First-principles data

According to HSEsol, trigonal Mo3Se3Te5W [P3m1] has a theoretical smallest direct gap of 1.176 eV. According to PBE0, monoclinic Ag2SSnTe3Zn [Cm] (+1% biaxial strain in the (001) plane) has a theoretical smallest direct gap of 1.050 eV. At the HSE level, monoclinic Ag2HgPbS2Te2 [C2] (-1% uniaxial strain along [010]) (remark: doubtful) shows a theoretical smallest direct gap of 0.237 eV. At the evGW@r2SCAN level, monoclinic BiNbO4 [P2/c] shows a theoretical smallest direct gap of 3.611 eV. When BiNbO4 (P-1) is measured, the band gap is 3.36 eV (powder, diffuse reflectance). According to r2SCAN0, Cd2Hg4S3Se3 [P3m1] (+2.4% biaxial strain in the (0001) plane) has a theoretical smallest direct gap of 1.173 eV. According to HISS, tetragonal AlInPt2Ta2 [P-4m2] has a theoretical smallest direct gap of 1.715 eV. At the DD-r2SCANH level, tetragonal Cs2I5In [P4/mmm] shows a theoretical smallest direct gap of 2.917 eV. At the HSE12s level, rhombohedral Ba2IKO6 [R-3] (+1.6% uniaxial strain along [11-20]) (remark: doubtful: the cells may differ in a second way, such as a distortion that only some of them made, so their differences needn't come from the stated change) shows a theoretical smallest direct gap of 5.495 eV. According to r2SCANh, rocksalt CdS (at 7.5 GPa) has a theoretical smallest direct gap of 3.547 eV. Experimentally, CdS (wurtzite, P63mc) at ambient pressure has a band gap of 2.41 eV (300 K). At the GGA-PBEsol level, rhombohedral Pb3S5Se2Zn4 [R3m] shows a theoretical smallest direct gap of 0.818 eV. At the HSE level, tetragonal LaO6Pb2Ta [I4/m] shows a theoretical smallest direct gap of 2.959 eV. According to r2SCANh, trigonal HfS3Se5Sn3 [P3m1] (+1% biaxial strain in the (0001) plane) has a theoretical smallest direct gap of 1.917 eV and a median energy of the optical transitions of 5.493 eV.